Compound	Symmetry	Case	Functional	Remark	Result	expt.
Bi₆Te₅Se	P3m1	+2% uniaxial strain along [1-100]	DFT (LDA)	-	volume 33 Å³/atom	-
Zn₃InGaO₆	R3m	+3% uniaxial strain along [0001]	DFT (PBE)	-	mean transverse strain -0.845 %	-
Cs4PbCl6	R-3c	-1.6% biaxial strain in the (11-20) plane	HSEsol	-	calculated band gap 5.1 eV	unstrained Cs4PbCl6 (R-3c): optical gap 4.32 eV (polycrystal, optical absorption)
InAlN₂	R3m	-	PET-OMAD-S (machine-learned potential)	-	volume 13 Å³/atom	-
MgCdSe2	P3m1	-	DFT (PBE)	without LO-TO splitting	highest zone-center phonon 261 cm-1	-
BaPCl	I4mm	-	DFT (PBEsol)	-	calculated smallest direct gap 0.263 eV	-
In₂HfGeO₇	Cm	-	DFT (PBE)	-	electron effective mass 0.37 m_e	-
CoPtAgAl	P4mm	-	WC	-	magnetic moment 0.3 μB/atom	-
Ga₂AlN₃	P3m1	+1.5% biaxial strain in the (0001) plane	DFT (PBEsol)	-	volume 11 Å³/atom	-
CuInAsCl	I2₁2₁2₁	-1% biaxial strain in the (100) plane	DFT (PBEsol)	-	longest distance from Cu to its first shell of neighbours 2.416 Å; strain normal to the (100) plane 1.255 %	-
NbCo2Pt	P4/mmm	on the lattice of NbCo2Ni	WC	-	density of states within about 0.2 eV of the Fermi level 0.653 states/eV per atom; mean Fermi velocity 2.937 10⁵ m/s; spin polarisation near the Fermi level -6.52 %; largest spin moment on one atom 0.285 μB	-
zirconium disulfide	P4₂/nmc	-	vdW-DF-cx	-	volume 20 Å³/atom	-
HfO2	-	sheet	DFT (PBEsol)	-	ionization potential 8.0 eV	-
SnSi3O8	P2/m	+0.8% biaxial strain in the (001) plane	DFT (PBEsol)	-	electron effective mass 0.39 m_e	-
InAlPSb	R3m	-	DFT (PBE)	-	lattice constant a 4.259 Å; lattice constant c 21.30 Å; density 4.386 g/cm³; mean distance to the nearest neighbour 2.582 Å; shortest distance from P to its first shell of neighbours 2.539 Å; longest distance from P to its first shell of neighbours 2.575 Å	-
ZnTlGaO₄	R3m	at 1.5 GPa	DFT (PBEsol)	-	electron effective mass 0.13 m_e	-
CaZnSn₂	P4/mmm	-	DFT (PBEsol)	-	calculated band gap 0.0 eV	-
In₂Ga₃N₅	R3m	-	SevenNet-l3i5+D3(BJ) (machine-learned potential)	-	lowest optical phonon at the zone centre (negative if imaginary) 58.85 cm⁻¹	-
Fe₃IrPt₃Ni	P2/m	-	MACE-MPA-0 (machine-learned potential)	-	lowest optical phonon at the zone centre (negative if imaginary) 45.89 cm⁻¹	-
InGaSeTe	Ima2	+1.5% biaxial strain in the (001) plane, other dimensions held	DFT (PBE)	-	energy relative to the unstrained cell 2.122 meV/atom; mean in-plane stress, positive in tension 0.824 GPa	-
β-Li2TiO3	C2/c	-1% biaxial strain in the (100) plane	rigid-ion Morse (force field)	-	energy relative to the unstrained cell 1.121 meV/atom; mean in-plane stress, positive in tension -2.041 GPa	-
Cs₂LiInCl₆	P4/mmm	-	DFT (PBEsol)	-	formation energy -1.7 eV/atom	-
LaSi2NbO8	I-4m2	+0.8% biaxial strain in the (100) plane	DFT (PBE)	-	hole mass (harmonic mean over directions) 1.226 m_e	-
GeC₇	P4̄3m	-1% biaxial strain in the (001) plane	DFT (r2SCAN)	-	volume 7 Å³/atom	-